Computed values

Formula & Symmetry & System & Functional & Remark & Result & lab value \\
\hline
Sr2HfTiO6 & I4/m & (100) surface, 5.7 Å film & MACE-MPA-0 (machine-learned potential) & - & E$_{surf}$ 0.87 J m-2 & - \\
Sb$_{2}$SeTe$_{2}$ & - & P$_{Se}$ in a sheet, dopant: P, 14.3% & DFT-PBE & doubtful: the k-mesh, or the interpolation on it, may be too coarse & work function φ 4.94 eV & - \\
tetragonal Pd$_{5}$InAs & P4/mmm & - & DFT-PBE & - & DOS within ~0.4 eV of E$_{F}$ 0.238 states/eV per atom & - \\
(010)-oriented C54 TiSi$_{2}$ surface & - & 12.3 Å thin film & DFT-PBEsol & - & average nearest-neighbour interatomic distance 2.504 Å; vertical distance between the film's topmost and bottommost nuclei 11.26 Å; shortest interatomic distance 2.476 Å & - \\
Mn2CoNiP2 & Pmn21 & (100) surface, 6.8 Å film & DFT-PBEsol & - & DOS within ~0.2 eV of E$_{F}$ 0.734 states/eV per atom; electron spin polarization in an energy window around E$_{F}$ -18.06 %; highest spin magnetic moment among all atomic sites 3.170 Bohr magnetons & - \\
WC-type NbN & P$\bar{6}$m2 & - & DFT-PBEsol & - & DOS within ~0.4 eV of E$_{F}$ 0.130 states/eV per atom & - \\
monoclinic MgZn$_{4}$CdO$_{6}$ & C2 & - & DFT-PBEsol & - & E$_{form}$ -1.60 eV per atom & - \\
trigonal Ga$_{2}$AsP & P3m1 & neutral Ga$_{P}$ (site 2 of 3), relative to the pure elements, supercell of 36 atoms & DFT-PBEsol & - & formation enthalpy 2.25 eV & - \\
trigonal SnSi$_{5}$ & P3m1 & neutral V$_{Sn}$, in the tin-rich limit, using a cell of 24 atoms & DFT-PBEsol & doubtful & formation enthalpy 2.03 eV & - \\
(100)-oriented orthorhombic Ga$_{5}$As$_{4}$Sb surface & Imm2 & 4.1 Å thin film & DFT-PBEsol & - & calculated minimum direct band gap 1.450 eV & - \\
(100)-oriented t-HfO$_{2}$ surface & - & 8.9 Å thin film & DFT-PBEsol & - & electron affinity (EA) 1.88 eV & HfO2 (phase not stated): electron affinity = 2.7 eV \\
MnPTe$_{3}$ & - & isolated sheet & DFT (r2SCAN) & - & work function φ 4.75 eV & - \\
trigonal Hf$_{4}$S$_{7}$Se & P3m1 & As$_{S}$ (site 2 of 3), on 1 of 21 sublattice sites & PBE+D3(BJ) & - & unit cell dimension a 7.241 Å; unit cell dimension c 5.775 Å; average distance from the dopant site to its 3 nearest neighbors 2.642 Å; lattice volume change on a per-atom basis -0.800 % & - \\
wurtzite InAs & P63mc & - & DFT (LDA) & - & volume 27.8 Å³ per atom & InAs (F-43m): volume = 27.79 Å³/atom (diffraction) \\
orthorhombic MgBe$_{4}$SSe$_{4}$ & Imm2 & Sb$_{S}$, on 1 of 5 sublattice sites & hybrid DFT (HSE06) & - & calculated max. energy gap near E$_{F}$ 1.748 eV; calculated energy gap between occupied and unoccupied states 1.363 eV; total spin moment m$_{s}$ of the cell 1 Bohr magnetons; highest spin magnetic moment among all atomic sites 0.324 Bohr magnetons & - \\
(11$\bar{2}$0)-oriented rhombohedral CuZn surface & R$\bar{3}$m & 6.6 Å thin film & DFT-PBE & doubtful: it includes the strain energy of another functional's geometry & E$_{surf}$ 1.21 J m-2 & - \\
palladosilicide (Pd$_{2}$Si) & - & (10$\bar{1}$0) surface plane, 16.8 Å thin film & DFT-PBEsol & - & average nearest-neighbour interatomic distance 2.427 Å; vertical distance between the film's topmost and bottommost nuclei 15.23 Å; shortest interatomic distance 2.351 Å & - \\
cubic Li$_{2}$AuGa & F$\bar{4}$3m & - & DFT-PBEsol & - & volume 14.7 Å³ per atom & volume = 14.81 Å³/atom (diffraction) \\
WHfO4 & Pmmm & - & optB86b-vdW & doubtful: it includes the strain energy of another functional's geometry & E$_{form}$ -2.75 eV per atom & - \\
orthorhombic BiSbS$_{2}$I$_{2}$ & Pmn2$_{1}$ & isolated sheet, 1-layer-thick film & PBE+D4 & - & electron affinity (EA) 3.93 eV & - \\
(11$\bar{2}$0)-oriented trigonal CdHg$_{2}$SeTe$_{2}$ surface & P3m1 & 9.2 Å thin film & DFT (r2SCAN) & - & average nearest-neighbour interatomic distance 2.702 Å; vertical distance between the film's topmost and bottommost nuclei 7.589 Å; shortest interatomic distance 2.616 Å & - \\
(11$\bar{2}$0)-oriented trigonal Na$_{2}$PtC$_{2}$ surface & P$\bar{3}$m1 & 6.8 Å thin film & DFT (r2SCAN) & - & electron affinity (EA) 3.54 eV & - \\
rhombohedral ScAl$_{3}$O$_{6}$ & R3 & neutral V$_{Al}$ (site 3 of 3), periodic cell with 40 atoms & DFT (LDA) & - & total spin moment m$_{s}$ of the cell 2.998 Bohr magnetons; highest spin magnetic moment among all atomic sites 0.276 Bohr magnetons & - \\
gray tin (Sn) & - & (311) surface plane, H-terminated 11.8 Å slab & DFT-PBEsol & - & distance between the slab's top and bottom atomic planes, not counting H 10.23 Å; shortest distance between non-H atoms 2.798 Å & - \\
InAlPBi & Cm & - & PET-OMat-S+D3(BJ) (machine-learned potential) & - & Hill-averaged shear modulus G$_{H}$ 25.41 GPa; Young's modulus E in the Hill approximation 65.32 GPa; Poisson's ratio (Hill) 0.285; polycrystalline longitudinal sound velocity 3.910 km s⁻¹; transverse wave speed c$_{T}$ in a polycrystalline solid 2.144 km s⁻¹; Debye temperature from elastic constants 232.5 K & - \\
LaSH & P4/nmm & - & DFT-PBE & - & elastic constant C$_{44}$ 44.11 GPa; Poisson's ratio (Hill) 0.270; polycrystalline longitudinal sound velocity 4.911 km s⁻¹; transverse wave speed c$_{T}$ in a polycrystalline solid 2.755 km s⁻¹; Debye temperature from elastic constants 347.1 K & - \\
α-GeSe & - & isolated sheet, 1-layer-thick film & DFT (r2SCAN) & doubtful: it includes the strain energy of another functional's geometry & E$_{form}$ -0.13 eV per atom & - \\
(100)-oriented tetragonal TaNiAl$_{2}$ surface & I$\bar{4}$m2 & 5.6 Å thin film & DFT-PBE & doubtful: it includes the strain energy of another functional's geometry & E$_{surf}$ 1.95 J m-2 & - \\
trigonal InGaSe$_{2}$ & P$\bar{3}$m1 & - & DFT (LDA) & - & E$_{form}$ -0.48 eV per atom & - \\
tetragonal WGeSi & I4mm & Sb$_{Ge}$, on 1 of 9 sublattice sites & DFT-PBEsol & - & DOS within ~0.4 eV of E$_{F}$ 0.207 states/eV per atom & - \\
(100)-oriented monoclinic ZnSnO$_{3}$ surface & C2/m & 12.6 Å thin film & PBE+D3 & - & electron affinity (EA) 5.64 eV & - \\
(110)-oriented orthorhombic Ni$_{2}$CuAl surface & Pmm2 & 4.2 Å thin film & DFT (r2SCAN) & - & work function φ 4.85 eV & - \\